Fe8Ge3O16 (Cm) by r²SCAN+U -> calculated electronic band gap 1.09 eV
K2Cd(N3)4 (C2) by DD-r²SCANH with spin-orbit coupling -> calculated electronic band gap 6.47 eV
Na2TlInTe4 (I-4) by hybrid DFT (HSE06) -> calculated electronic band gap 1.64 eV
SrCuScTe3 (Cmcm) by hybrid DFT (HSE06) -> calculated electronic band gap 0.96 eV
Sr2Pb (Pnma) by hybrid DFT (HSE06) -> calculated electronic band gap 0.28 eV
CsAgCl2 (I-4m2) by DFT (r2SCAN) -> calculated electronic band gap 3.20 eV [measured: CsAgCl2 (Cmcm): optical gap 4.17 eV (powder, UV-vis spectrum)]
Cs2HgCl4 (I4/mmm) by evGW0 -> calculated electronic band gap 3.19 eV
CuZn2GaSe4 (P222_1) by r²SCANh -> calculated electronic band gap 1.54 eV
BaBeF4 (I41/a), start: r²SCAN by GW (G0W0 from r²SCAN) -> calculated electronic band gap 11.94 eV
Na3AuS2 (R-3c) by HSEsol -> calculated electronic band gap 3.43 eV
SnP2S6 (R3), start: HSE06 by GW (G0W0 from HSE06) -> calculated electronic band gap 2.52 eV [measured: band gap 2.3 eV (layered rhombohedral R3, single crystal, UV-Vis-NIR transmission)]
K2AuBS4 (I4/mcm), spin-restricted by DFT (r2SCAN) -> calculated electronic band gap 1.42 eV
Ca4Bi2Se2S5 (R-3m) by hybrid DFT (HSE06) -> calculated electronic band gap 1.98 eV
SrI2 (Fd-3m) by hybrid DFT (HSE06) -> calculated electronic band gap 4.85 eV
half-Heusler ZrRhBi by hybrid DFT (HSE06) -> calculated electronic band gap 1.36 eV
CsSbI6 (C2/c) by hybrid DFT (HSE06) -> calculated electronic band gap 0.88 eV